optB88-vdW predicts that hexagonal GaN has a mean atomic volume of 11.9 Å3/atom. When GaN (P63mc) is measured, the volume is 11.52 Å³/atom (diffraction).

LDA predicts that TlIn (R-3m) has a mean atomic volume of 26.2 Å3/atom.

PBEsol predicts that wurtzite AlP (P63mc) (at 8 GPa) has a change in cell volume of -7.546 %.

PET-OMat-S (machine-learned potential) predicts that Rh2Au2CSe (P4mm) (remark: doubtful: it includes the strain energy of another functional's geometry) has a ΔEf of 0.66 eV per atom.

LDA gives IrSe2 (P-3m1) (-1.2% biaxial strain in the (0001) plane) a mean atomic volume of 18.6 Å3/atom. When unstrained IrSe2 (Pnma) is measured, the volume is 19.35 Å³/atom (diffraction).

r2SCAN gives CsCl-type CoAl a density of states within about 0.2 eV of the Fermi energy of 0.359 states/eV per atom and an average electron speed at the Fermi level of 3.278 10⁵ m/s.

r2SCAN+rVV10 gives TiMo3Se8 (Imm2) a ΔEf of -0.82 eV per atom.

r2SCAN gives BaPbZr2O6 (Pmm2) a theoretical density of 6.995 g/cm³, an avg. NN distance rNN of 2.188 Å, an a-axis lattice constant of 4.187 Å, a unit cell dimension b of 8.367 Å, a cell length c of 4.221 Å and a mean distance between the barium site and the 4 closest atoms of 2.891 Å.